Computed values

formula  space group  system  theory  computed Eg [eV]  measured
α-CsPbI3  Pm-3m  -  HSE06+D3(BJ)  1.9  -
GaAlS3  C2/m  (001) slab, film thickness 13.5 Å  r²SCAN  1.9  -
HfNCl  Pmmn  sheet, 1 layer  GGA-PBE  2.2  bulk HfNCl (β, R-3m): band gap = 3.5 eV (indirect, approximate)
2H-AlN  -  -  HSE06+D3(BJ)-ATM  5.5  band gap = 6.1 eV (direct)
ordered In0.5Ga0.5N  P3m1  -  HSE06@PBE  1.4  In0.5Ga0.5N (alloy, wurtzite, P63mc): band gap = 1.75 eV (film, 295 K, optical absorption)
B3 ZnO  -  (110) slab, film thickness 6.5 Å  HSE06@PBE  2.9  bulk ZnO (zinc blende, F-43m): band gap = 3.27 eV
GaAl2PAs2  I-4m2  (100) surface, 8.0 Å film  HSE06@PBE  1.8  -
AgIn  C2/m  (100) slab, film thickness 14.3 Å  optB88-vdW  0.0  -
CrB-type VB  -  (001) slab, film thickness 5.9 Å  DFT-LDA  0.0  bulk VB (Cmcm): band gap = 0 eV (metallic, no gap)
TiSi  Cmmm  (010) slab, film thickness 8.3 Å  WC  0.0  bulk TiSi (Pnma): band gap = 0 eV (metallic, no gap)
ordered Sc0.5Ga0.5N  P3m1  (11-20) slab, film thickness 8.4 Å  r²SCAN  2.2  -
TiSi2-type TiGe2  -  (100) slab, film thickness 7.6 Å  GGA-PBEsol  0.0  bulk TiGe2 (Fddd): band gap = 0 eV (metallic, no gap)
CsCl  Pm-3m  (110) slab, film thickness 11.2 Å  GGA-PBE  4.5  bulk CsCl (Pm-3m): band gap = 8.3 eV
ZnIn2Te4  I-4  -  PBEsol0  2.1  band gap = 1.4 eV (roughly, a direct gap, at an unstated temperature, by optical absorption)
Y2Si2O7  -  (110) film, about 11 Å thick  LAK  4.6  -
TaN  -  (11-20) film, approximately 10 Å thick, with W on the outermost Ta sites  GGA-PBE  0.0  -